Within DFT (PBEsol), rhombohedral Ba2STe [R-3m] (+1.5% biaxial strain in the (0001) plane, other dimensions held) (remark: without LO-TO splitting) is found to have a highest Γ-point phonon frequency of 162 cm^-1. Within PET-OMAD-S (machine-learned potential), trigonal Ge3Si [P-3m1] (+1.6% uniaxial strain along [0001], other dimensions held) (remark: without LO-TO splitting) is found to have a highest Γ-point phonon frequency of 382 cm^-1. Within SevenNet-l3i5 (machine-learned potential), tetragonal In2Al5P7 [I-4m2] (remark: without LO-TO splitting) is found to have a highest Γ-point phonon frequency of 417 cm^-1. Experimentally, unstrained K2WO4 (C2/m) has a highest zone-centre phonon of 927 cm⁻¹ (powder, Raman spectroscopy). Within DFT (PBEsol), monoclinic K2WO4 [C2/m] (+0.8% biaxial strain in the (001) plane) (remark: without LO-TO splitting) is found to have a highest Γ-point phonon frequency of 923 cm^-1. La2InAl2Sb [Imm2] was studied in DFT (r2SCAN) (remark: without LO-TO splitting), where its highest Γ-point phonon frequency equals 334 cm^-1. Within PET-OMat-S (machine-learned potential), trigonal MgSnN2 [P3m1] (remark: without LO-TO splitting) is found to have a highest Γ-point phonon frequency of 629 cm^-1. Within MACE-MPA-0 (machine-learned potential), trigonal CoNiCuAl3 [P3m1] (remark: without LO-TO splitting) is found to have a highest Γ-point phonon frequency of 325 cm^-1. trigonal Cd3Hg3S5Se [P3m1] was studied in MACE-MPA-0 (machine-learned potential) (remark: without LO-TO splitting), where its highest Γ-point phonon frequency equals 269 cm^-1. Within DFT (PBE), hexagonal BeLu2P2S [P-6m2] (remark: without LO-TO splitting) is found to have a highest Γ-point phonon frequency of 915 cm^-1. Within PET-OMAD-S (machine-learned potential), TaSiC2 [R3m] (remark: without LO-TO splitting) is found to have a highest Γ-point phonon frequency of 751 cm^-1. Within SevenNet-l3i5 (machine-learned potential), B2 RuAl (+2.4% uniaxial strain along [001], other dimensions held) (remark: without LO-TO splitting) is found to have a highest Γ-point phonon frequency of 225 cm^-1. Within PET-OMat-S (machine-learned potential), rhombohedral Ga2PCl [R-3m] (remark: without LO-TO splitting) is found to have a highest Γ-point phonon frequency of 239 cm^-1. trigonal SnSi3 [P3m1] was studied in PET-OMat-S (machine-learned potential) (remark: without LO-TO splitting), where its highest Γ-point phonon frequency equals 444 cm^-1. Within DFT (r2SCAN), orthorhombic LuHf2Zr [Pmm2] (remark: without LO-TO splitting) is found to have a highest Γ-point phonon frequency of 156 cm^-1. orthorhombic TiSnO4 [Cmmm] was studied in DFT (PBEsol) (remark: without LO-TO splitting), where its highest Γ-point phonon frequency equals 761 cm^-1. ZrSiC2 [P63mc] was studied in DFT (r2SCAN) (remark: without LO-TO splitting), where its highest Γ-point phonon frequency equals 844 cm^-1.